SnSiGe2 in Pmn21, (100) surface, 4.1 Å film, hydrogen-capped / PBEsol / electron affinity 3.09 eV
In3GaTe2Se2 in P3m1, neutral tellurium-on-selenium antisite (site 2 of 2), 32 atoms per supercell / PBE+D3(BJ) / mean outward shift of the defect site's first shell of neighbours 0.073 Å / largest shift of a host atom 0.076 Å
HgZn3S2Te2 in P3m1, I substituting for Te (site 1 of 4), 1 in 12 / PBEsol / lattice constant a 4.154 Å / lattice constant c 27.23 Å / mean distance from the doped site to its 4 nearest neighbours 2.924 Å / change in volume per atom 1.389 %
ordered GeS0.5Se0.5 in P2_1/m, nanosheet, 4-layer / HSE06@PBE / computed smallest direct gap 1.749 eV [expt.: bulk GeS0.5Se0.5 (alloy, Pnma): smallest direct gap = 1.38 eV (polarised absorption and photoreflectance)]
Na2Al2SiGe in P4mm, neutral Na vacancy (next to 4 Al, 1 Ge, 4 Na and 4 Si), 24-atom cell, from the pure elements / LDA (remark: doubtful: it includes the strain energy of another functional's geometry) / defect formation energy 1.11 eV
(100)-oriented K2PtH4 surface in I4/mmm, d_slab = 14.2 Å / PBEsol / ionization potential 4.97 eV
(11-20)-oriented trigonal lithium niobate surface, d_slab = 5.1 Å / LDA / mean distance to the nearest neighbour 1.855 Å / distance between the film's outermost nuclei 4.477 Å / shortest distance between two atoms 1.780 Å
3R-WS2 in R3m / HSE06@PBE / computed band gap 1.47 eV [expt.: optical gap = 2.07 eV (3R)]
ordered Cs0.25K0.75Cl in C2/m, barium substituting for cesium, 1 out of 4 / PBE / lattice constant a 15.39 Å / lattice constant b 4.659 Å / lattice constant c 8.075 Å / mean distance from the doped site to its 6 nearest neighbours 3.118 Å / change in volume per atom 1.252 %
Cr3CoS4Br4 in Amm2, sheet, 1 layer / rev-vdW-DF2 / net moment 0.75 μB per atom
Mg3SeTe2 in P6_3mc / PBE / energy of formation -0.98 eV per atom
Ba2ZrSnO6 in Fm-3m / LDA / mean electron mass 0.45 electron masses
(110)-oriented C11b tungsten disilicide surface, d_slab = 20.4 Å / r2SCAN+SOC / work function 4.19 eV [expt.: WSi2 (I4/mmm): work function = 4.7 eV (approximate mid-value of reported values)]
ScAlB2N4 in Pm / HSE06 / computed band gap 3.55 eV
cobalt chloride, nanosheet / PBEsol / net moment 1.00 μB per atom
Li3PSe3S in Cm / PBE / hole mass (harmonic mean over directions) 1.114 m_e / energy of mixing from Li3PS4 and Li3PSe4 in the I-42m structure 1.603 meV/atom
HgZn3S4 in P-4m2, Cu substituting for Hg, under +1.2% of biaxial strain in the (001) plane (on the ordered crystal's own axes), 1 in 4 / HSE06 / computed widest gap near the Fermi level 1.926 eV / computed gap between filled and empty levels 0.000 eV / largest spin moment on one atom 0.310 μB
(11-20)-oriented ordered AlP0.8As0.2 surface in R3m, d_slab = 7.8 Å / LDA / electron affinity 4.49 eV
trititanium pentoxide, (001)-oriented slab, about 10 Å thick, with tungsten in place of the outermost titanium / HSE06 (remark: doubtful: this k-mesh is coarse for a metal) / work function 4.47 eV
TaFe3 in Fm-3m / PET-OMat-S (machine-learned potential) / shear modulus (Hill average) 69.67 GPa / Young's modulus (Hill average) 184.7 GPa / highest zone-centre vibration of the computed cell 234.8 cm⁻¹ / energy of mixing from Ta and Fe in the Im-3m structure -101.7 meV/atom / Poisson's ratio (Hill average) 0.326 / longitudinal speed of sound in a polycrystal 4.904 km/s
β-molybdenum disilicide in P6_222 / PBEsol / computed gap between filled and empty levels 0.038 eV
MgIn3 in Pm-3m / PBE / density of states within about 0.2 eV of the Fermi level 0.418 states/eV per atom / mean Fermi velocity 12.29 10⁵ m/s
(001)-oriented fcc cobalt surface, d_slab = 5.2 Å / WC / work function 3.88 eV [expt.: Co (fcc, Fm-3m): work function = 5 eV]
Mo in Im-3m, (110) surface, 15.5 Å film / LDA / computed band gap 0.00 eV [expt.: bulk Mo (Im-3m): band gap = 0 eV (a metal, no gap)]